Computed values

compound, space group, system, measured, method, remark, result
Ca5Zn4Ge, P4/mmm, "(110) surface, 10.1 Å film", -, LDA, -, work function φ 2.28 eV
monoclinic C4HfMoNb2 (010), "C2/m, monoclinic", 4.7 Å film, -, PBEsol, -, density of states within about 0.2 eV of the Fermi energy 0.600 states/eV per atom
orthorhombic MgSeTe3Zn3, "Pmm2, orthorhombic", -, -, PBEsol, doubtful, hole effective mass (harmonic mean over directions) 0.242 m_e
rhombohedral ordered ZnS0.625Se0.375, "R3m, rhombohedral", "neutral Zn-site vacancy (V_Zn) (site 8 of 8), 48-atom cell", -, r²SCAN, -, average outward breathing displacement of the defect's nearest neighbours -0.035 Å; maximum displacement of a host atom from its unrelaxed position 0.183 Å
monoclinic AsNbPTa, "Pc, monoclinic", "vanadium incorporated on the Ta sublattice (site 1 of 2), 1 in 8", -, PET-OMAD-S (machine-learned potential), -, substitution energy 0.31 eV
RbKN4, C2/m, "(010) surface, 6.7 Å film", -, r²SCAN, -, work function φ 1.19 eV
rhombohedral InO14Sc3Si4, "R-3m, rhombohedral", -, -, rSCAN, -, hole effective mass (harmonic mean over directions) 1.296 m_e
tetragonal PdTiZr, "P4/nmm, tetragonal", -, -, EAM (force field), doubtful: it relaxed to a cell whose proportions differ from the given one's by over 8%, GH 27.29 GPa; Hill Young's modulus EH 76.61 GPa; c11 138.6 GPa; c12 129.3 GPa; c13 128.4 GPa; c33 142.2 GPa
rhombohedral Co3NiPd, "R3m, rhombohedral", "Fe incorporated on the Co sublattice (Fe_Co) (next to 9 Co and 3 Ni), 16.7% Fe", -, r²SCAN, -, density of states within about 0.4 eV of the Fermi energy 0.920 states/eV per atom; degree of spin polarisation around EF -68.47 %; largest atomic spin magnetic moment 2.981 μB
Hf3Zr3CN3, Cm, "V substituting for Hf (next to 3 N), 1 in 9", -, r²SCAN, -, density of states within about 0.4 eV of the Fermi energy 0.448 states/eV per atom
PrSF, P4/nmm, -, -, HSEsol, -, magnetization M 0.67 μB per atom
tetragonal Ge2NpPd2 (100), "I4/mmm, tetragonal", 8.2 Å film, -, PBEsol+SOC, -, density of states within about 0.2 eV of the Fermi energy 1.588 states/eV per atom; largest atomic spin magnetic moment 3.699 μB; maximum absolute m_orb over all atomic sites 4.060 μB
orthorhombic zirconia (110), "Pca21, orthorhombic", 3.6 Å film, ZrO2 (phase not stated): electron affinity 2.4 eV, PBEsol, -, EA 2.48 eV
ZrSnS4, Pmc21, "sheet, 2 layers", -, rVV10, -, energy of cleavage 0.36 J m⁻²
rhombohedral H4La2Te, "R-3m, rhombohedral", -, -, r²SCAN, -, unit cell dimension a 4.124 Å; lattice parameter c 23.91 Å
KInCl3, R3, "Ga substituting for In (site 1 of 2), 1 in 8", -, r2SCAN+D3(BJ), -, computed largest energy gap near the Fermi level 2.292 eV; computed highest occupied to lowest unoccupied eigenvalue gap 2.292 eV
chalcopyrite CdGeP2, I-42d, "Br substituting for P, 1 in 16", -, HSE06, -, substitution energy 0.96 eV
stannite copper cadmium germanium sulfide, -, "B incorporated on the Ge sublattice (B_Ge), 1 in 4", -, PET-MAD-S 1.6+D3(BJ) (machine-learned potential), -, substitution energy 0.24 eV
TiNiCu2, P21/m, -, -, SevenNet-0 (machine-learned potential), doubtful: it relaxed to a cell whose proportions differ from the given one's by over 8%, heat of formation -0.25 eV atom⁻¹
scheelite lutetium orthovanadate, -, "Ta incorporated on the Lu sublattice (Ta_Lu), 1 in 4", undoped LuVO4 (I41/amd): band gap 3.87 eV (luminescence excitation spectra), HSEsol, doubtful, computed largest energy gap near the Fermi level 1.907 eV
orthorhombic Ca3Cu2O5 (010), "Immm, orthorhombic", 3.8 Å film, -, HSE06, doubtful: this k-mesh is coarse for a metal, EA 4.00 eV
CuIrTi4, -, "(110)-oriented film, about 8 Å thick", -, r²SCAN, -, density of states within about 0.2 eV of the Fermi energy 0.901 states/eV per atom
monoclinic Ge4Ir2Pt (001), "C2/m, monoclinic", 5.6 Å film, -, PET-OMat-S (machine-learned potential), -, γ_surf 0.96 J m⁻²
cubic N4Sc3Zr, "Pm-3m, cubic", "P incorporated on the N sublattice (P_N) (next to 6 Sc), 1 in 16", -, r²SCAN, -, density of states within about 0.4 eV of the Fermi energy 0.154 states/eV per atom
tetragonal Ni9Sc2Ti, "P4/mmm, tetragonal", "neutral B interstitial defect (B_i), 48-atom cell, from the pure elements", -, r²SCAN, -, formation enthalpy -2.23 eV
monoclinic AlO4W, "C2/m, monoclinic", "Ge incorporated on the Al sublattice (Ge_Al), 1 in 6", -, PBEsol, doubtful: two programs disagree under PBEsol, computed largest energy gap near the Fermi level 0.883 eV
hexagonal Rh6VW, "P-6m2, hexagonal", "neutral Rh-site vacancy (v_Rh) (site 1 of 2), 24-atom cell, from the pure elements", -, rev-vdW-DF2, doubtful: it includes the strain energy of another functional's geometry, formation enthalpy 2.56 eV
alpha-copper(II) orthovanadate, -, "Br incorporated on the O sublattice (Br_O) (site 2 of 4), 1 in 16", -, r2SCAN+D3(BJ)-ATM, doubtful: it includes the strain energy of another functional's geometry, substitution energy 2.41 eV
NbPdSi, Pnma, "(010) surface, 3.7 Å film", -, optB88-vdW, -, density of states within about 0.2 eV of the Fermi energy 0.802 states/eV per atom
orthorhombic Ir5Pt (100), "Cmmm, orthorhombic", 7.7 Å film, -, MS0, doubtful: it includes the strain energy of another functional's geometry, γ_surf 3.23 J m⁻²
tetragonal ordered CdS0.75Te0.25, "P-4m2, tetragonal", "neutral S-site vacancy (V_S) (site 1 of 2), 32-atom cell, from the pure elements", -, HSE06, doubtful: it includes the strain energy of another functional's geometry, formation enthalpy 3.00 eV
Mn2AuN, R-3m, "(11-20) surface, 7.2 Å film", -, PBEsol, -, density of states within about 0.2 eV of the Fermi energy 0.644 states/eV per atom; degree of spin polarisation around EF -16.14 %; largest atomic spin magnetic moment 2.615 μB